DFT results

| compound | symmetry | case | method | mean atomic volume [A^3/atom] | lab value |
|---|---|---|---|---|---|
| TcMn4Os5 | P4/mmm | - | PBEsol | 12.9 | - |
| SrCoPd | Imma | - | r2SCAN | 19.3 | - |
| HfFe3Ag2As4 | P21/m | - | r2SCAN+rVV10 | 17.2 | - |
| lanthanum dihydride (LaH2) | Pnma | - | r2SCAN | 13.9 | LaH2 (Fm-3m): volume = 15.17 Å³/atom (diffraction) |
| NbVMnH | C2/m | - | PBEsol | 11.0 | - |
| Mn2F5 | Cmcm | - | r2SCAN+U | 14.8 | - |
| GeRu2O5 | P21 | - | r2SCAN | 10.3 | - |
| Ba2MoN2 | Cmcm | - | r2SCAN | 23.0 | - |
| AlVO4 | C2221 | no spin | r2SCAN | 19.9 | - |
| RuBi2 | Pnnm | - | r2SCAN+rVV10 | 23.7 | - |
| SrGa2GeSiO8 | P-1 | - | r2SCAN | 14.5 | - |
| CoRhZrTe6 | P-31c | - | r2SCAN+rVV10 | 27.0 | - |
| CsScGeSe4 | I-4 | - | r2SCAN+rVV10 | 32.4 | - |
| FeReF7 | P-1 | - | r2SCAN+U+rVV10 | 13.4 | - |
| Sr9Ni2Pd19 | P-3m1 | - | r2SCAN | 19.6 | - |
| Zr2GeO6 | Pbcn | - | r2SCAN | 10.7 | - |
| CoPd5Si2 | Pmn21 | - | r2SCAN | 14.2 | - |
| PtGaSi2 | I4/mmm | - | r2SCAN | 17.3 | - |
| Na5Ni5Al8O24 | Amm2 | - | r2SCAN | 10.4 | - |
| 1T-silicon ditelluride | - | NM calculation | r2SCAN+rVV10 | 27.9 | - |
| Sr2YAlO5 | Ima2 | - | r2SCAN | 13.5 | - |
| BaReO3 | P63/mmc | - | HSE06 | 13.5 | - |
| Nb15Al3Sn2 | R32 | - | r2SCAN | 17.9 | - |
| Sm16AsS15 | Im-3m | - | r2SCAN | 23.0 | - |